First-principles data

- Na₄Cu₂SbP (Amm2): an optimally tuned hybrid (PBE-based) tuned fraction of short-range exact exchange 33.8 %, ⟨r²⟩ − ⟨r⟩² of the Wannier function used for tuning 3.78 Å²
- W₂MoCl₆ (tungsten molybdenum chloride) (Cmce), interstitial H atom (Hᵢ): the study of a defect in DD-RSH-CAM (with r2SCAN+rVV10's lattice and size correction) formation energy of interstitial H⁺ with the Fermi level at the valence band maximum (DD-RSH-CAM, H₂ gas reference) -0.46 eV
- ZrRuB (zirconium ruthenium boride) (P6̄2m), (202̄1) surface plane: r2SCAN meta-GGA E_surf 2.75 J m⁻²
- MgPt3 (Pm-3m): RPA on RPBE's orbitals, for r2SCAN+rVV10's lowest face surface energy in the random phase approximation 1.87 J m⁻²
- GaNb₇O₁₂ (gallium niobium oxide) (P1): r2SCAN meta-GGA shear modulus 93 GPa, E 245 GPa
- La₁₂CuNi₅O₂₄ (lanthanum copper nickel oxide) (P1̄): r2SCAN+U bulk modulus B0 137 GPa
- Ta₂WS₆ (tantalum tungsten sulfide) (P6₃/mcm): r2SCAN meta-GGA magnetic moment 0.00 μB/atom
- Li₁₀Mg(PO₄)₄ (Pm): HSE06 hybrid DFT calculated band-gap energy 6.82 eV
- CuZn₄AlS₆ (copper zinc aluminum sulfide) (C2), (101̄) surface plane: the study of adsorption in HSE06 (starting from r2SCAN's structures) HSE06 adsorption energy of CO -0.62 eV
- NaBaZrSbO₆ (R3): r2SCAN meta-GGA average volume per atom 13.5 Å^3/atom
- Li2HgAl2S5 (C2), (011) surface: r2SCAN meta-GGA E_surf 0.53 J m⁻²
- FeB (iron boride) (Cmcm): r2SCAN meta-GGA magnetic moment 0.96 μB/atom; vs experiment: FeB (beta-FeB type, Pnma): saturation moment per atom = 0.55 μB (4 K, magnetometry)
- La₂CuAlO₆ (lanthanum copper aluminum oxide) (P2₁/c): r2SCAN meta-GGA max. atomic moment 0.81 Bohr magnetons, spontaneous magnetization 0.00 T, FM stabilisation energy against the most favourable competing order -165 meV per magnetic atom
- AcTaO₄ (actinium tantalum oxide) (P2/c): HSE06 hybrid DFT calculated band-gap energy 5.57 eV
- Cs₁₁La₁₃N₂S₂₃ (Pm): HSE06 hybrid DFT calculated band-gap energy 1.97 eV
- ThNpO₄ (thorium neptunium oxide) (Fd3̄m), ion: Cu, by: interstitial, directions: 1: r2SCAN (on a learned potential's structures, which DFT didn't relax again where its forces were small, with any size correction from that potential's own relaxations) interstitial Cu migration barrier along the lowest-energy path 2.54 eV
- Sr₂Th₂GeSe₃ (I4/mmm): r2SCAN meta-GGA average volume per atom 28.4 Å^3/atom
- Cu2CdSiS4 (Pmn21), (110) surface: r2SCAN meta-GGA E_surf 0.33 J m⁻²
- BeS (beryllium sulfide) (Cc): r2SCAN meta-GGA heat of formation -1.15 eV atom⁻¹; vs experiment: BeS (F-43m): formation enthalpy = -234 kJ/mol (298 K)
- NaLi₂AlS₃ (sodium lithium aluminum sulfide) (Pnma): HSE06+D3 calculated lowest direct bandgap 5.00 eV, calculated density 1.97 g cm⁻³, energy above the lowest-energy combination of other phases 93 meV/atom
- Y3BO6 (Pnma), (021) surface: r2SCAN meta-GGA E_surf 1.24 J m⁻²
- orthorhombic Mn₂B (Fddd), (111) surface plane: r2SCAN meta-GGA E_surf 2.70 J m⁻²
- Ta2C (R-3m), (10-14) surface: r2SCAN meta-GGA E_surf 2.88 J m⁻²
- Ga₂Ti₂O₇ (gallium titanium oxide) (C2/c), (100) surface plane: r2SCAN meta-GGA E_surf 0.84 J m⁻²